Computed values

crystal	space group	case	functional	remark	result	experimental value
Mo6PtAl	P-4m2, No. 115	-	SevenNet-0 (machine-learned potential)	-	bulk modulus 251 GPa	-
InGaPSb	R3m	+0.75% uniaxial strain along [0001]	DFT-PBEsol	-	volume 27.1 Å³/atom	-
cubic SrRuO3	Pm-3m, No. 221	-	SCAN	doubtful	largest spin moment on one atom 1.403 μB	SrRuO3 (Pnma): ordered moment 1.4 μB (for Ru, at a low temperature, by neutron diffraction, on a powder)
wurtzite ZnO	P63mc, No. 186	-	SevenNet-l3i5+D3(BJ) (machine-learned potential)	without LO-TO splitting	highest zone-center phonon frequency 527 cm-1	highest zone-centre phonon 551.7 cm⁻¹ (single crystal, 10 K, inelastic neutron scattering)
Pb3ZrTi2O9	Pmm2	-1.5% biaxial strain in the (010) plane	DFT-PBEsol	-	theoretical smallest direct gap 2.248 eV	-
h-MgO	-	-	GW (G0W0@PBE)	-	theoretical smallest direct gap 5.812 eV	MgO (Fm-3m): band gap 7.6 eV
PtPdSi	Amm2, No. 38	biaxially strained by +1.6% in the (001) plane, cell otherwise fixed	DFT (LDA)	-	theoretical band gap 0.00 eV	-
Ru2RhCoAl4	P4/mmm	-	DFT-PBE	-	lattice constant a 5.915 Å; lattice constant c 2.989 Å; density 7.492 g/cm³; mean distance to the nearest neighbour 2.550 Å	-
AlTaO4	C2/c, No. 15	(001) in-plane biaxial strain of +1.5%	SevenNet-0 (machine-learned potential)	-	energy relative to the unstrained cell 2.315 meV/atom; mean in-plane stress, positive in tension 2.238 GPa	-
WRe3STe7	Pm, No. 6	-	DFT-r2SCAN	doubtful: it includes the strain energy of another functional's geometry	formation energy -0.07 eV/atom	-
rutile ZnF2	P42/mnm	+2.25% shear strain between [001] and [100]	PBE+D3(BJ)	-	theoretical band gap 3.44 eV	unstrained ZnF2 (P42/mnm): band gap 7.0 eV
InGa3TeSe3	P3m1, No. 156	sheared by +2.4% between the [1-100] and [11-20] axes	r2SCAN+D3(BJ)-ATM	-	mean electron effective mass 0.14 m_e	-
Pb3Ti2SnO9	P4/mmm, No. 123	6 GPa	DFT-r2SCAN	doubtful	hole mass (harmonic mean over directions) 0.489 m_e	-
FePtNi6	Cmcm, No. 63	(010) in-plane biaxial strain of +0.75%	DFT-PBE	-	net magnetic moment 0.89 μB/atom	-
Zn2GaAl3O8	R-3m	-	DFT-PBE	doubtful	hole mass (harmonic mean over directions) 1.348 m_e	-
In3AsSb2	Imm2, No. 44	-1.5% strain applied along the [100] axis	DFT-PBE	-	energy relative to the unstrained cell 1.393 meV/atom; uniaxial stress, positive in tension -0.876 GPa	-
Fe2GaP	P21, No. 4	-	DFT-PBEsol	-	density of states within about 0.2 eV of the Fermi level 0.778 states/eV per atom; spin polarisation near the Fermi level -73.31 %; largest spin moment on one atom 1.076 μB	-
ordered SnS0.5Se1.5	-	nanosheet	MS2	-	electron affinity 5.24 eV	-
NbSe2	-	nanosheet, both in-plane lattice constants changed by +1.2%	DFT-PBEsol	-	mean distance to the nearest neighbour 2.597 Å; height between the outermost atoms 3.317 Å; shortest distance from Nb to its first shell of neighbours 2.597 Å; longest distance from Nb to its first shell of neighbours 2.597 Å	-
PdNi5	P-6m2	-	LDA (VWN)	-	density of states within about 0.2 eV of the Fermi level 2.096 states/eV per atom; spin polarisation near the Fermi level -81.40 %; largest spin moment on one atom 0.719 μB	-
Ga5AlP6	P3m1	-	DFT-PBE	-	hole mass (harmonic mean over directions) 0.259 m_e	-
sinoite (Si2N2O)	-	(100) in-plane biaxial strain of +1%	CHGNet 0.3.0 (machine-learned potential)	-	volume 12.4 Å³/atom	unstrained Si2N2O (Cmc21): volume 11.76 Å³/atom (diffraction)
CsAg4Se3	P4/mmm, No. 123	-	DFT (LDA)	-	density of states at the Fermi level 0.379 states/eV per atom	-
In7GaTe4Se4	Pm, No. 6	-	MACE-MPA-0+D3(BJ) (machine-learned potential)	-	formation energy -0.38 eV/atom	-